{"formula": "PbFCl-type GdOCl", "xc": "r2SCAN+rVV10", "maximum atomic magnetic moment μ_max [Bohr magnetons]": 6.85, "magnetization [T]": 0.00, "energy change from FM to the most stable non-FM ordering [meV per magnetic atom]": -4}
{"formula": "triclinic Cu5Na2Si4O14", "sg": "P-1, no. 2", "xc": "r2SCAN+U+rVV10", "remark": "the magnetic order is undecided", "maximum atomic magnetic moment μ_max [Bohr magnetons]": 0.73, "magnetization [T]": 0.12, "energy change from FM to the most stable non-FM ordering [meV per magnetic atom]": -7}
{"formula": "ScFeCo2", "sg": "R-3m", "xc": "revTPSS", "maximum atomic magnetic moment μ_max [Bohr magnetons]": 2.46, "magnetization [T]": 1.00, "absolute spin polarisation at the Fermi level [%]": 41, "energy change from FM to the most stable non-FM ordering [meV per magnetic atom]": 88}
{"formula": "GdInO3", "sg": "P63cm", "xc": "r2SCAN", "remark": "the magnetic order is undecided", "maximum atomic magnetic moment μ_max [Bohr magnetons]": 6.87, "magnetization [T]": 0.38, "energy change from FM to the most stable non-FM ordering [meV per magnetic atom]": -3}
{"formula": "trigonal Al4Fe2O9", "sg": "P-3c1, no. 165", "xc": "HSE06", "maximum atomic magnetic moment μ_max [Bohr magnetons]": 4.00, "magnetization [T]": 0.00, "energy change from FM to the most stable non-FM ordering [meV per magnetic atom]": -1}
{"formula": "popovite (Cu5O10As2)", "xc": "HSEsol", "maximum atomic magnetic moment μ_max [Bohr magnetons]": 0.73, "magnetization [T]": 0.00, "energy change from FM to the most stable non-FM ordering [meV per magnetic atom]": -8}
{"formula": "rhombohedral Ni4SrO8", "sg": "R-3m, no. 166", "xc": "r2SCAN+U", "maximum atomic magnetic moment μ_max [Bohr magnetons]": 1.68, "magnetization [T]": 0.00, "energy change from FM to the most stable non-FM ordering [meV per magnetic atom]": -3}
{"formula": "β-VTeO4", "sg": "P21/c, no. 14", "xc": "r2SCAN+U", "remark": "the magnetic order is undecided", "maximum atomic magnetic moment μ_max [Bohr magnetons]": 0.70, "magnetization [T]": 0.14, "energy change from FM to the most stable non-FM ordering [meV per magnetic atom]": 0.0}
{"formula": "orthorhombic TiSe", "sg": "Pnma, no. 62", "xc": "r2SCAN", "maximum atomic magnetic moment μ_max [Bohr magnetons]": 0.22, "magnetization [T]": 0.00, "absolute spin polarisation at the Fermi level [%]": 0.00, "energy change from FM to the most stable non-FM ordering [meV per magnetic atom]": -5}
{"formula": "orthorhombic CrBiO3", "sg": "Pnma, no. 62", "lab value": "CrBiO3 (C2/c): saturation moment per atom 0.01 μB (in a saturating field, approximate weak net moment of antiferromagnet, below 120 K); CrBiO3 (monoclinic distorted perovskite, C2/c): ordered moment 2.55 μB (powder, for Cr, neutron diffraction)", "xc": "HSE06", "maximum atomic magnetic moment μ_max [Bohr magnetons]": 2.43, "magnetization [T]": 0.00, "energy change from FM to the most stable non-FM ordering [meV per magnetic atom]": -33}
{"formula": "monoclinic Cr2P3O11", "sg": "C2/c, no. 15", "xc": "HSE06", "maximum atomic magnetic moment μ_max [Bohr magnetons]": 2.13, "magnetization [T]": 0.30, "energy change from FM to the most stable non-FM ordering [meV per magnetic atom]": 1}
{"formula": "SnV3O8", "sg": "P1", "xc": "r2SCAN+U", "maximum atomic magnetic moment μ_max [Bohr magnetons]": 0.85, "magnetization [T]": 0.28, "energy change from FM to the most stable non-FM ordering [meV per magnetic atom]": 5}
{"formula": "triclinic CuMn2V3P6O24", "sg": "P1, no. 1", "xc": "HSE06", "remark": "the magnetic order is undecided", "maximum atomic magnetic moment μ_max [Bohr magnetons]": 4.33, "magnetization [T]": 0.00, "energy change from FM to the most stable non-FM ordering [meV per magnetic atom]": -3}
{"formula": "tetragonal RuMg2O4", "sg": "P4122, no. 91", "xc": "HSE06", "maximum atomic magnetic moment μ_max [Bohr magnetons]": 1.18, "magnetization [T]": 0.00}
{"formula": "triclinic Li3Cr2P2O8F2", "sg": "P-1, no. 2", "xc": "r2SCAN+U", "maximum atomic magnetic moment μ_max [Bohr magnetons]": 3.14, "magnetization [T]": 0.45, "energy change from FM to the most stable non-FM ordering [meV per magnetic atom]": 1}
{"formula": "LaCo3SiB", "sg": "P6/mmm", "xc": "r2SCAN", "maximum atomic magnetic moment μ_max [Bohr magnetons]": 0.31, "magnetization [T]": 0.00, "absolute spin polarisation at the Fermi level [%]": 0.00, "energy change from FM to the most stable non-FM ordering [meV per magnetic atom]": -7}
{"formula": "tetragonal ScEuGe", "sg": "I4/mmm, no. 139", "xc": "r2SCAN", "maximum atomic magnetic moment μ_max [Bohr magnetons]": 6.88, "magnetization [T]": 0.00, "absolute spin polarisation at the Fermi level [%]": 0.00, "energy change from FM to the most stable non-FM ordering [meV per magnetic atom]": -29}
{"formula": "perovskite VYO3", "sg": "Pnma, no. 62", "lab value": "ordered moment 1.72 μB (for V, at 10 K, by neutron diffraction, on a single crystal)", "xc": "r2SCANh", "maximum atomic magnetic moment μ_max [Bohr magnetons]": 1.52}
{"formula": "tetragonal Pt5Rh", "sg": "P4/mmm, no. 123", "xc": "r2SCAN", "maximum atomic magnetic moment μ_max [Bohr magnetons]": 0.94, "magnetization [T]": 0.00, "absolute spin polarisation at the Fermi level [%]": 0.00, "energy change from FM to the most stable non-FM ordering [meV per magnetic atom]": -6}
{"formula": "Heusler AlMnAu2", "lab value": "saturation magnetisation 0.406 T (low temperature, T to 0 K)", "xc": "r2SCAN", "maximum atomic magnetic moment μ_max [Bohr magnetons]": 4.10, "magnetization [T]": 0.75, "absolute spin polarisation at the Fermi level [%]": 31, "energy change from FM to the most stable non-FM ordering [meV per magnetic atom]": 5}
{"formula": "orthorhombic IrFe2", "sg": "Cmcm, no. 63", "xc": "r2SCAN", "maximum atomic magnetic moment μ_max [Bohr magnetons]": 3.21, "magnetization [T]": 2.09, "absolute spin polarisation at the Fermi level [%]": 31, "energy change from FM to the most stable non-FM ordering [meV per magnetic atom]": 76}
{"formula": "TaMnCo4", "sg": "F-43m", "xc": "r2SCAN", "maximum atomic magnetic moment μ_max [Bohr magnetons]": 3.61, "magnetization [T]": 1.47, "absolute spin polarisation at the Fermi level [%]": 38, "energy change from FM to the most stable non-FM ordering [meV per magnetic atom]": 81}
{"formula": "monoclinic Ga6Mn5", "sg": "C2/m, no. 12", "xc": "r2SCAN", "maximum atomic magnetic moment μ_max [Bohr magnetons]": 3.54, "magnetization [T]": 0.00, "absolute spin polarisation at the Fermi level [%]": 0.00}
{"formula": "Ti5Sn", "sg": "Cmcm", "xc": "r2SCAN", "maximum atomic magnetic moment μ_max [Bohr magnetons]": 0.93, "magnetization [T]": 0.00, "absolute spin polarisation at the Fermi level [%]": 21}